Ti2WMoAl12 [I4/mmm]; DFT (PBEsol); DOS within ~0.4 eV of E_F: 0.346 states/eV per atom
C11b moly disilicide; DFT (PBEsol); length of lattice vector a: 3.192 Å; cell parameter along the c axis: 7.825 Å; volumetric mass density: 6.338 g/cm³; average distance from each atom to its closest neighbor: 2.588 Å; minimum nearest-neighbour distance: 2.582 Å; vs measured: a = 3.205 Å (tetragonal), density = 6.3 g/cm³ (C11b)
InGa2Al3As6 [Cm], (0 1 0) surface, 6.1 Å thin film; WC; EA: 4.9 eV
SnSi3 [R3m], V_{Si}^0 defect (next to 3 Si and 1 Sn), 28-atom simulation cell, Sn-rich chemical potentials; DFT (PBE) (remark: doubtful: it includes the strain energy of another functional's geometry); defect formation energy: 1.2 eV
montroydite (mercury monoxide), V_{O}^0 defect, 32-atom simulation cell, Hg-rich chemical potentials; rVV10; defect formation energy: 0.5 eV
monoclinic GaAlO3 [C2/m]; DFT (PBEsol); calculated band-gap energy: 3.1 eV; vs measured: GaAlO3 (alloy, R-3c): band gap = 6.45 eV (film, XPS energy-loss onset)
Mo3Se2S4 [P1], sheet, 2 layers; HSE06@PBE (remark: doubtful); ionization potential: 5.5 eV
ScHf3, (0001) film, thickness ≈ 10 Å; DFT (PBE); DOS within ~0.2 eV of E_F: 1.334 states/eV per atom
Si2CGe [Pm], V_{C}^0 defect (site 2 of 3), 24-atom supercell, referenced to the pure elements; DFT (PBEsol); defect formation energy: 0.0 eV
GaScAl2O6 [R3], V_{Al}^0 defect (site 2 of 2), supercell of 40 atoms; DFT (PBE); mean outward relaxation of the nearest neighbours around the defect: 0.215 Å; max. displacement of host atoms: 0.254 Å
MnSe [P-3m1], neutral Se vacancy, 36-atom cell, Se-rich; DFT (PBEsol); defect formation energy: 3.1 eV
In7Bi [P-6m2]; DFT (PBEsol); formation energy from the elements: 0.0 eV atom⁻¹
niobium(III) nitride [I4_1md], (1 1 0) surface, 13.4 Å thin film; MACE-MPA-0+D3(BJ) (machine-learned potential); surface energy: 3.3 J m-2
MgB2Si2 [P21/c], neutral Si-on-Mg antisite, 30-atom cell; DFT (r2SCAN); DOS within ~0.4 eV of E_F: 0.258 states/eV per atom
In2Ga2SbP3 [R3m]; DFT (PBE) (remark: doubtful: the cell is unstable against strain in DFT); elastic stiffness c11: 43.11 GPa; elastic stiffness c12: 98.30 GPa; elastic stiffness c13: 28.60 GPa; elastic stiffness c33: 116.2 GPa; elastic stiffness c44: 27.75 GPa
Sn2Si3C5 [P3m1], B substituting for C (site 5 of 5), 1 in 15; PET-OMat-S (machine-learned potential); substitution energy E_sub: 1.1 eV
Cu2GaAlO4 [P-3m1], V_{Cu}^0 defect, supercell of 32 atoms; r²SCAN+D3(BJ)-ATM; total spin moment per cell: 1 μ_B; largest local magnetic moment (spin contribution): 0.165 μ_B
ZrRuP [Pnma], (010) surface, 7.7 Å film; DFT (PBE) (remark: doubtful: it includes the strain energy of another functional's geometry); surface energy: 2.3 J m-2
manganous sulfide [Fm-3m]; DFT (LDA); cell volume per atom: 14 Å³ per atom; vs measured: MnS (F-43m): volume = 21.95 Å³/atom (diffraction)
InGaBP3 [P3m1], V_{Ga}^0 defect, supercell of 24 atoms; PBE0; calculated width of the largest electronic gap close to E_F: 0.406 eV; calculated ε(lowest unoccupied) − ε(highest occupied): 0.000 eV
InGaO3 [R3c], P_{In} defect, on 1 of 8 sublattice sites; MACE-MPA-0 (machine-learned potential); substitution energy E_sub: 2.0 eV
CdHgTe2 [P3m1], (11-20) surface, 6.9 Å thin film; PET-MAD-S 1.6 (machine-learned potential); surface energy: 0.2 J m-2
tungsten monocarbide [P6_3/mmc], (10-10) surface, 10.1 Å thin film; DFT (PBEsol) (remark: doubtful: it includes the strain energy of another functional's geometry); surface energy: 2.9 J m-2; vs measured: WC (P-6m2): mean surface energy = 2.8 J/m²
BNbO4 [I41/amd], (110) surface, 6.7 Å film; PET-OMAD-S (machine-learned potential); surface energy: 1.4 J m-2